First-principles data

Calculations on tetragonal YB4 (yttrium tetraboride) [P4/mbm, No. 127] with GGA-PBEsol yield an E_f of -0.63 eV/atom. Experimentally, it has a formation enthalpy of -261.7 kJ/mol (UB4 type, 298 K, reaction calorimetry with Pt).

Calculations on a free-standing 2D crystal of triclinic NiTa2F12 [P-1, No. 2] (1L) with rVV10 yield a cleaving energy of 0.27 J/m2.

With HSE06, we obtain for the (010) surface of Tl3ClBr2 [Immm] (13.0 Å film) a surface energy γ of 0.05 J/m2.

With r²SCAN, we obtain for Po-site Sn (Sn_Po) in tetragonal Hg2PoTe [P4/mmm, No. 123] (substitution level 1/8) (remark: doubtful) an energy of substitution of 0.25 eV.

With r2SCANh, we obtain for F substituting for O (next to 1 Cr) in In2CrTeO8 [Cmmm] (1 in 16) a calculated occupied-unoccupied gap of 1.378 eV, a total spin magnetic moment of the cell of 5 Bohr magnetons and a largest atomic spin magnetic moment of 2.512 Bohr magnetons.

Calculations on the (100) facet of orthorhombic YCoSn [Pnma, No. 62] (film thickness 3.6 Å) with r2SCAN+rVV10 yield an electron affinity of 3.43 eV.

With LDA, we obtain for the (110) surface of Ca2NbN3 [C2/c] (10.8 Å film) an ionization energy of 2.24 eV.

Calculations on a neutral Zr vacancy (site 2 of 3) in Zr7TiN8 [P4/mmm] (32-atom cell, from the pure elements) with GGA-PBEsol (remark: doubtful) yield a formation enthalpy of 3.84 eV.

With HSE12s, we obtain for the (11-20) facet of hexagonal ZrNbRuC [P-6m2, No. 187] (film thickness 6.2 Å) a calculated Eg of 0.00 eV.

Calculations on the (11-20) facet of CaAl2Si2-type BaMg2As2 (film thickness 8.9 Å) with HSE12s+SOC yield an electron affinity of 2.52 eV.

Calculations on RbMgBi [P4/nmm] with PET-OMat-S (machine-learned potential) yield a volume per atom of 37.2 A^3/atom.

With GGA-PBEsol, we obtain for rhombohedral Sc4Cu2ZnAl [R-3m, No. 166] a density of electronic states g(E) within roughly 0.4 eV on either side of the Fermi level of 0.890 states/eV per atom.

With GGA-PBEsol, we obtain for CsRbSnBr6 [F-43m] (remark: doubtful) a hole eff. mass (directional harmonic avg.) of 1.088 m0.

With r²SCAN, we obtain for Al-site Fe (Fe_Al) in L10 titanium monoaluminide (x_Fe = 25%) (remark: doubtful: the cells may be in different spin or electronic states, so their differences needn't come from the stated change) a density of electronic states g(E) within roughly 0.4 eV on either side of the Fermi level of 0.704 states/eV per atom.

With TM, we obtain for Cd substituting for In (site 2 of 3) in In3B3P5As [P3m1] (1 in 9) a density of electronic states g(E) within roughly 0.4 eV on either side of the Fermi level of 0.131 states/eV per atom.

Calculations on the (010) facet of orthorhombic TiRu3P2 [Pmc2_1, No. 26] (film thickness 6.8 Å) with LDA yield a work function φ of 3.76 eV.

Calculations on tetragonal TaTi5Fe2 [P-4m2, No. 115] with GGA-PBEsol (remark: doubtful: the cell and its end members may not have kept one structure) yield an excess enthalpy over a mechanical mixture of Pm-3n Ta3Fe and Pm-3n Ti3Fe of -7.174 meV atom⁻¹.

With HLE17, we obtain for S-site Bi (Bi_S) (site 2 of 6) in monoclinic Mg3Cd4S6Se [Cm, No. 8] (substitution level 1/12) a total spin magnetic moment of the cell of 1.004 Bohr magnetons and a largest atomic spin magnetic moment of 0.396 Bohr magnetons.

With GGA-PBEsol, we obtain for tetragonal Sc8TeS3 [I4mm, No. 107] an E_f of -1.08 eV/atom.

With HSE06, we obtain for the (110) facet of monoclinic Sr2GeO4 (strontium orthogermanate) [P2_1/m, No. 11] (film thickness 7.9 Å) an ionization energy of 5.00 eV.

Calculations on Ga substituting for As in Ag3AsS4 [Pmn21] (1 in 4) with HLE16 yield a calculated largest spacing between adjacent energy levels near the Fermi level of 1.798 eV and a calculated occupied-unoccupied gap of 0.000 eV.

Calculations on orthorhombic V3Al [Cmmm, No. 65] with rMS-RPBEl yield a density of electronic states g(E) within roughly 0.2 eV on either side of the Fermi level of 1.221 states/eV per atom and a mean Fermi velocity ⟨vF⟩ of 2.706 10⁵ m/s.

Calculations on the (010) facet of monoclinic CdZn3S3Te [Cm, No. 8] (film thickness 4.0 Å) with HSE12s yield a calculated Eg of 3.79 eV.

Calculations on tetragonal Cs4Ga2H8ClF [I4/mmm, No. 139] with r²SCAN yield a volume per atom of 23.8 A^3/atom.

Calculations on tetragonal Rb5Cl4I [I4/mmm, No. 139] with GGA-PBEsol yield a B0 of 14 GPa.

With GGA-PBEsol, we obtain for the (11-20) facet of trigonal BaCu2Se2 [P-3m1, No. 164] (film thickness 10.4 Å) a calculated smallest direct gap of 0.828 eV. Experimentally, BaCu2Se2 (Pnma) has an optical gap of 1.8 eV (roughly, at room temperature, by optical transmission and diffuse reflectance, on a polycrystal).

Calculations on the (100) facet of tetragonal RuCo4Ni2 [I4mm, No. 107] (film thickness 6.3 Å) with r²SCAN (remark: doubtful: the cells may differ in a second way, such as a distortion that only some of them made, so their differences needn't come from the stated change) yield a surface energy γ of 2.51 J/m2.

With r²SCAN, we obtain for the (100) facet of monoclinic AuIn6Bi2 [P2/m, No. 10] (film thickness 13.4 Å) an average nearest-neighbor distance of 2.916 angstrom, a separation of the film's two opposite outermost atomic planes of 13.09 angstrom and a separation of the closest pair of atoms of 2.824 angstrom.

Calculations on 1T-PtSe2 [P-3m1] with optB86b-vdW yield a density of electronic states g(E) within roughly 0.4 eV on either side of the Fermi level of 0.257 states/eV per atom.

With r²SCAN, we obtain for monoclinic Ti4Mo3 [Cm, No. 8] a separation of the closest pair of atoms of 2.584 angstrom.

With r2SCAN+rVV10, we obtain for a neutral Br vacancy (V_Br) in a sheet of YBr3 (yttrium(III) bromide) (32-atom supercell, Br-rich conditions) (remark: doubtful: it includes the strain energy of another functional's geometry) a formation enthalpy of 4.77 eV.

Calculations on the (11-20) facet of hexagonal WMoGe2 [P-6m2, No. 187] (film thickness 6.3 Å) with optB88-vdW yield a density of electronic states g(E) within roughly 0.2 eV on either side of the Fermi level of 0.668 states/eV per atom.